When Be2 Nb1 Si2 Y1 (space group P-3m1, No. 164) (+2% equibiaxial strain in (0001)) is calculated with DFT (PBEsol), the atomic volume is 15.0 Å³/atom.
When phenacite-type trigermanium tetranitride (+1.5% equibiaxial strain in (0001)) is calculated with PET-OMAD-S (machine-learned potential), the atomic volume is 12.7 Å³/atom.
We ran r2SCAN+rVV10 on Mo3 O12 W1 (space group Pm, No. 6) and found that its atomic volume is 12.3 Å³/atom.
When Co3 Fe1 Ni3 Ru1 (space group P-4m2, No. 115) (ε_[100] = +2%, uniaxial) is calculated with MACE-MPA-0 (machine-learned potential), the atomic volume is 11.6 Å³/atom.
When In3Ga (space group Cmmm) is calculated with r2SCAN meta-GGA, the atomic volume is 24.3 Å³/atom.
We ran DFT (PBEsol) on PbHgS2 (space group P-4m2) and found that its atomic volume is 29.9 Å³/atom.
We ran PET-MAD-S 1.6 (machine-learned potential) on GaAlSb2 (space group R3m) (+2% biaxial strain in the (0001) plane) and found that its atomic volume is 30.1 Å³/atom.
We ran MACE-MPA-0 (machine-learned potential) on LaScTa2O8 (space group Cm) (+2% uniaxial strain along [100]) and found that its atomic volume is 14.1 Å³/atom.
We ran LDA+U on Cd1 S2 Zn1 (space group P-4m2, No. 115) and found that its atomic volume is 21.2 Å³/atom.
We ran PET-OMAD-S (machine-learned potential) on Al1 In1 N5 Sc3 (space group Cm, No. 8) and found that its atomic volume is 10.9 Å³/atom.
When zinc-blende ZnS (space group F-43m) is calculated with WC, the atomic volume is 19.3 Å³/atom. In experiments on it, the volume is 19.09 Å³/atom (diffraction).
When Ge1 Si3 Ti1 Zr1 (space group C2, No. 5) (-2% equibiaxial strain in (001)) is calculated with DFT (PBE), the atomic volume is 15.4 Å³/atom.